tetragonal Al$_{4}$NiSc$_{2}$Ge$_{2}$ [I4/mmm] | DFT-r2SCAN | V/N: 16.9 Å³ per atom
monoclinic CaOF [C2/m], N at the O position, site fraction 1/8 | DFT-PBEsol | cell spin magnetic moment: 1 μB | highest spin magnetic moment among all atomic sites: 0.353 μB
hexagonal PtPdGe(10$\bar{1}$0) surface [P6$_{3}$mc], 14.2 Å thick | PET-OMAD-S (machine-learned potential) | surface energy: 1.76 J m⁻²
pyrochlore Ta$_{2}$Ca$_{2}$O$_{7}$ | r2SCAN+rVV10 | calculated max. energy gap near E$_{F}$: 2.783 eV | calculated electronic gap between occupied and empty levels: 2.783 eV
Cd5Zn2S6Se [R3m], neutral Zn-on-Cd antisite (site 3 of 5), 42-atom cell | DFT-r2SCAN | average displacement of first-nearest-neighbor atoms away from the defect site: -0.167 angstrom | max. displacement of host atoms: 0.198 angstrom
tetragonal Co$_{4}$Mn(1 0 1) surface [I4/m], 8.7 Å thick | DFT-r2SCAN | avg. NN distance r$_{NN}$: 2.399 angstrom | film thickness measured between the outermost atomic centers: 8.218 angstrom | minimum interatomic distance: 2.356 angstrom
rhombohedral Rh$_{3}$Mg$_{2}$Ge$_{2}$(10$\bar{1}$1) surface [R$\bar{3}$m], 7.2 Å thick | DFT-HSE06 (remark: doubtful: it includes the strain energy of another functional's geometry) | surface energy: 1.70 J m⁻²
monoclinic ScBaNaSi$_{2}$O$_{7}$ [P2$_{1}$/m], N at the O position (site 1 of 5), site fraction 1/14 | DFT-HSE06 | calculated max. energy gap near E$_{F}$: 3.119 eV | calculated electronic gap between occupied and empty levels: 3.061 eV | cell spin magnetic moment: 1 μB | highest spin magnetic moment among all atomic sites: 0.605 μB
tetragonal ordered ZnS$_{0.2}$Se$_{0.8}$ [I$\bar{4}$], Te at the Se position, site fraction 1/16 | DD-PBE0 | calculated max. energy gap near E$_{F}$: 2.494 eV | calculated electronic gap between occupied and empty levels: 2.494 eV [observed: ZnS0.2Se0.8 (P63mc): band gap 2.84 eV (nanostructure, UV-vis absorption edge)]
orthorhombic ordered Ba$_{0.75}$Ca$_{0.25}$Te$_{0.75}$Se$_{0.25}$ [Amm2] | DFT-r2SCAN | harmonic mean of the directional hole effective masses: 0.427 m0 | ΔH$_{mix}$ relative to Ba$_{3}$CaSe$_{4}$ (Cmmm) and Ba$_{3}$CaTe$_{4}$ (Cmmm): 23.36 meV per atom
tetragonal Zn$_{2}$CdO$_{3}$(1 0 0) surface [I$\bar{4}$m2], 5.0 Å thick | r2SCAN+D4 | ionization energy: 5.62 eV
tetragonal FeSr$_{2}$O$_{3}$F [I4mm], Mg at the Fe position, site fraction 1/4 | DFT-PBEsol | cell spin magnetic moment: 4 μB | highest spin magnetic moment among all atomic sites: 3.286 μB
monoclinic ordered W$_{0.25}$Mo$_{0.75}$Se$_{1.5}$Te$_{0.5}$ [Cm], Bi at the Se position (site 1 of 3), site fraction 1/12 | r2SCAN+rVV10 (remark: doubtful: the moment doesn't fit the electron count, so bands are partly filled on this k-mesh) | cell spin magnetic moment: 0.833 μB | highest spin magnetic moment among all atomic sites: 0.157 μB
trigonal Zr$_{3}$Se$_{2}$Te$_{4}$ [P$\bar{3}$m1] | DFT (LDA) | average DOS within approximately ±0.4 eV of the Fermi level: 0.306 states/eV per atom
Cs2RuO2Cl4 [I4/mmm], (100) surface, 10.9 Å film | DFT-HSE06 | calculated band gap E$_{g}$: 2.84 eV
monoclinic La$_{2}$PSe [C2/c] | AM05 (remark: doubtful: it includes the strain energy of another functional's geometry) | formation energy: -1.86 eV atom⁻¹